Simulation summary

According to vdW-DF3-opt2, WB4 (space group P63/mmc) has an elastic tensor component C33 of 974 GPa, an elastic tensor component C44 of 152 GPa and an elastic tensor component C66 of 218 GPa.
According to r2SCAN with independent particles and G0W0's gap, LiGaO2 (space group Pna21) (on the r2SCAN structure) has a high-frequency dielectric constant of 2.79. As measured, LiGaO2 (Pna21) has an electronic permittivity of 2.93 (along b, by spectroscopic ellipsometry).
At the LAK level, alpha′-gallium(III) sulfide (space group Cc) (remark: without LO-TO splitting) shows a highest optical phonon frequency at Γ of 406 cm⁻¹. Measurements on it find a highest zone-centre phonon of 407 cm⁻¹ (powder, Raman scattering).
According to r2SCAN+D4, NaCl-type barium telluride has a formation energy from the elements of -2.12 eV per atom. Measurements on it find a formation enthalpy of -1.397 eV/atom.
According to revPBE, manganese aluminate spinel has a K_0 of 171 GPa. As measured, MnAl2O4 (Fd-3m) has a bulk modulus of 200 GPa (single crystal, Brillouin scattering).
At the r2SCAN-L level, γ′-tetrairon nitride (space group Pm3̄m) shows a spin moment at the Fe site of 3.04 μB. Measurements on Fe4N (Pm-3m) find an ordered moment of 2.01 μB (γ' antiperovskite, for Fe, face-centre site Fe II).
According to DFT-r2SCAN, tetragonal CsAuI₃ perovskite (space group I4/mmm) has a formation energy from the elements of -0.84 eV per atom.
At the DFT-PBE level, cadmium metasilicate (space group P2₁/c) shows a computed bandgap of 2.58 eV. In the lab, it shows a band gap of 5.1 eV (powder, 10 K, synchrotron UV-VUV luminescence excitation edge).
According to PBEsol, Reuss's bound at 300 K, on the crystal relaxed again in that, hexagonal La2O3 (space group P-3m1) has a K_0 of 112 GPa. When La2O3 (P-3m1) is measured, the bulk modulus is 102 GPa (powder, high-pressure X-ray diffraction).
At the B3LYP level, BaY₂ZnO₅ (space group Pnma) (remark: of the electrons alone, at long wavelengths) shows a n of 1.98 and an optical anisotropy Δn of 0.0174.
At the HSE06 with spin-orbit coupling level, rock-salt silver fluoride (space group Fm3̄m) (geometry: r2SCAN) shows a computed bandgap of 1.31 eV. Experiment gives it a band gap of 2.8 eV.
At the BLYP level, scheelite hafnium germanate shows a unit-cell parameter a of 4.938 Å and a c of 10.779 Å. In the lab, HfGeO4 (I41/a) shows a = 4.849 Å (scheelite, X-ray diffraction).
At the revPBE+D3 level, spinel mercury chromium sulfide (remark: D3 may have made this false; the same as without the splitting, since it is a metal in revPBE+D3) shows a maximum phonon frequency at Γ with the non-analytical term correction of 386 cm⁻¹.
At the optB86b-vdW level, CsErZnSe₃ (space group Cmcm) shows a unit-cell parameter a of 4.103 Å, a b lattice parameter of 15.765 Å and a c of 10.796 Å. As measured, it has a = 4.117, b = 15.816, c = 10.857 Å (153 K, diffraction, on the paper's own axes).
According to rev-vdW-DF2, γ-titanium aluminide (space group P4/mmm) has a formation energy from the elements of -0.41 eV per atom. In the lab, TiAl (P4/mmm) shows a formation enthalpy of -72.7 kJ/mol.
At the r2SCANh level, praseodymium calcium oxyborate (space group Cm) (remark: of the electrons alone, at long wavelengths) shows a n of 1.71 and an optical anisotropy Δn of 0.0300.